First-principles data

rSCAN gives NaPtTl2F6 (space group I4/mmm) a density of electronic states g(E) within roughly 0.2 eV on either side of the Fermi level of 0.510 states/eV per atom.
SevenNet-0 (machine-learned potential) gives Mg₃Se₂Te (space group P3m1, trigonal) a ΔHf of -1.12 eV/atom.
r2SCAN+D4 gives C₁₆H₁₀HgN₄S₄ (space group C2, monoclinic) (at 1 GPa) a cell volume per atom of 11.5 A^3/atom. In experiments on C16H10HgN4S4 (C2) at ambient pressure, the volume is 12.51 Å³/atom (105 K, diffraction).
DD-RSH-CAM gives C₄Br₄S₃ (space group P-1, triclinic) a calculated bandgap energy of 2.86 eV.